DFT results

SOGGA11 run on GeSnS2 [C2/m, #12] finished: computed band gap Eg = 0.0 eV
GFN1-xTB (tight binding) run on beta-tungsten, (001) biaxial strain, ε = -0.75% finished: lowest q = 0 optical phonon frequency ν_opt (minus sign if imaginary) = 43.47 cm⁻¹
PET-OMat-S (machine-learned potential) run on W2IrNi [P4/mmm, #123] finished: bulk modulus B0 = 281 GPa
hybrid DFT (HSE06) run on Sr2CrNbO6 [C2/m, #12], under uniaxial strain of +3% in the [010] direction (remark: not the ground state; without LO-TO splitting) finished: highest-frequency Γ mode without LO–TO splitting = 844 cm⁻¹
MACE-MPA-0 (machine-learned potential) run on Sc2HfNbGe2 [P-4m2], on the lattice of Sc2TiNbGe2 finished: lowest q = 0 optical phonon frequency ν_opt (minus sign if imaginary) = 106.7 cm⁻¹
BEEF-vdW run on RbCl2F [P4/mmm, #123] finished: me* = 0.64 mₑ
DFT (r2SCAN) run on InAl2AsSb2 [Cm] finished: computed band gap Eg = 0.2 eV
DFT (PBEsol) run on RbZnScBr6 [P312, #149] (remark: without LO-TO splitting) finished: highest-frequency Γ mode without LO–TO splitting = 262 cm⁻¹
vdW-DF-cx run on In2N [R-3m] finished: V/N = 18 A^3/atom
vdW-DF2 run on BaRh2GeAs [I4mm, #107] (remark: without LO-TO splitting) finished: highest-frequency Γ mode without LO–TO splitting = 212 cm⁻¹
N12 run on Ta2VSi2Ge [Cmmm, #65] finished: average DOS within approximately ±0.2 eV of the Fermi level = 0.559 states/eV per atom
DFT (r2SCAN) run on InAl3N2As2 [P3m1, #156] finished: lowest q = 0 optical phonon frequency ν_opt (minus sign if imaginary) = 53.07 cm⁻¹
MS0 run on half-Heusler ZrIrAs finished: V/N = 19 A^3/atom
hybrid DFT (HSE06) run on Au3AsSe4 [P-43m, #215], constrained to the Ag3AsSe4 lattice finished: computed band gap Eg = 0.0 eV
hybrid DFT (HSE06) run on Y2Sc3N5 [R3m] finished: computed band gap Eg = 3.4 eV
DFT (PBEsol) run on Cd5S3Se2 [I-4m2, #119] (remark: doubtful) finished: total (electronic + ionic) dielectric constant = 11
DFT (PBEsol) run on MnFeO3 [R3, #146] (remark: doubtful) finished: average DOS within approximately ±0.2 eV of the Fermi level = 0.685 states/eV per atom
MS0 run on AgCu2AuSn2 [I4mm], +3.6% shear strain between [110] and [001] finished: average DOS within approximately ±0.2 eV of the Fermi level = 0.302 states/eV per atom
hybrid DFT (HSE06) run on tetragonal strontium tungstate finished: computed direct gap Eg,dir = 6.068 eV
PET-MAD-S 1.6 (machine-learned potential) run on Nb4N5 [I4/m, #87], (001) biaxial strain, ε = +1.6% finished: lowest q = 0 optical phonon frequency ν_opt (minus sign if imaginary) = 102.2 cm⁻¹
rev-vdW-DF2 run on rhombohedral molybdenum(IV) sulfide, under uniaxial strain of +1.5% in the [11-20] direction finished: average strain perpendicular to the loading direction = -0.360 %
PET-OMat-S (machine-learned potential) run on Pd4Au4Ge [I4/mmm, #139] finished: lowest q = 0 optical phonon frequency ν_opt (minus sign if imaginary) = 61.79 cm⁻¹
DFT (r2SCAN) run on CuAl6Ge2 [P-62m] finished: average DOS within approximately ±0.2 eV of the Fermi level = 0.373 states/eV per atom
DFT (LDA) run on MgBePN3 [Cm, #8] finished: me* = 0.52 mₑ
DFT (PBEsol) run on AlIn2BNP3 [Cm] finished: formation energy per atom = -0.2 eV per atom
PET-OMat-S (machine-learned potential) run on Mg2GeSe4 [I-42m, #121] finished: bulk modulus B0 = 26 GPa
DFT (r2SCAN) run on Al2PSb [R3m, #160], (10-10) in-plane biaxial strain of -4.5%, no out-of-plane cell relaxation finished: mean nearest-neighbour (NN) spacing = 2.376 Å, minimum first-shell distance around P = 2.299 Å, maximum first-shell bond length around phosphorus = 2.420 Å
DFT (LDA) run on L12 Cu3Al [Pm-3m, #221] finished: average DOS within approximately ±0.2 eV of the Fermi level = 0.288 states/eV per atom, ⟨vF⟩ = 10.78 10⁵ m/s, direction-averaged Drude plasma frequency = 9.085 eV, direction-averaged ρλ = 6.796 10⁻¹⁶ Ω m²
hybrid DFT (HSE06) run on DyPtSi3 [I4mm] finished: average DOS within approximately ±0.2 eV of the Fermi level = 0.244 states/eV per atom, spin polarization around the Fermi energy = 2.86 %, maximum site-projected spin moment = 5.028 μ_B
DFT (r2SCAN) run on lutetium [P63/mmc, #194] finished: V/N = 29 A^3/atom; vs observed: volume = 29.50 Å³/atom (diffraction)
DFT (PBEsol) run on TiIn3 [I4/mmm, #139] finished: formation energy per atom = -0.1 eV per atom
r2SCAN+SOC run on FrSr2F5 [I4/mmm, #139] (remark: doubtful) finished: harmonic mean of the directional hole effective masses = 3.061 mₑ